DFT results

Li3Zn2Be2Al3S10 (space group P21) | r²SCAN | density 2.57 g/cm³ | energy above competing phases 22 meV/atom | cohesive energy 4.08 eV/atom
Na2CoTeO6 (space group R3) | r²SCAN+U | density 4.63 g/cm³ | energy above competing phases 19 meV/atom
SrBe4O5 (space group C2) | r²SCAN | density 3.53 g/cm³ | energy above competing phases 26 meV/atom | cohesive energy 6.08 eV/atom
YSnTe3 (space group R3m) | r²SCAN | density 5.72 g/cm³ | cohesive energy 3.73 eV/atom | states at Fermi level 0.597 per eV per atom
La6WO12 (space group R-3) | r²SCAN | density 6.59 g/cm³ | energy above competing phases -14 meV/atom | cohesive energy 6.96 eV/atom
Co3Ni2 (space group P4132) | r²SCAN | density 8.99 g/cm³ | energy above competing phases 99 meV/atom | cohesive energy 4.62 eV/atom | states at Fermi level 0.98 per eV per atom
AlN (space group Pbca) | r²SCAN | density 3.14 g/cm³ | energy above competing phases 42 meV/atom | cohesive energy 5.78 eV/atom; vs measured: AlN (P63mc): density 3.255 g/cm³, cohesive energy 5.85 eV per atom (with the zero-point energy taken out)
Mg9PtAu8Sn9 (space group I-4m2) | r²SCAN | density 8.51 g/cm³ | energy above competing phases -1 meV/atom | cohesive energy 3.38 eV/atom | states at Fermi level 0.36 per eV per atom
CoSi4 (space group R-3m) | r²SCAN | density 3.79 g/cm³ | cohesive energy 4.81 eV/atom | states at Fermi level 0.364 per eV per atom
MgV2O6 (space group C2/c) | r²SCAN | density 3.04 g/cm³ | energy above competing phases -12 meV/atom | cohesive energy 5.80 eV/atom
ScNiAl (space group Cmcm) | r²SCAN | density 4.71 g/cm³ | energy above competing phases 24 meV/atom | cohesive energy 4.71 eV/atom | states at Fermi level 0.60 per eV per atom
UHf3C4 (space group I-43m) | r²SCAN | density 12.91 g/cm³ | energy above competing phases 10 meV/atom | cohesive energy 7.75 eV/atom | states at Fermi level 0.28 per eV per atom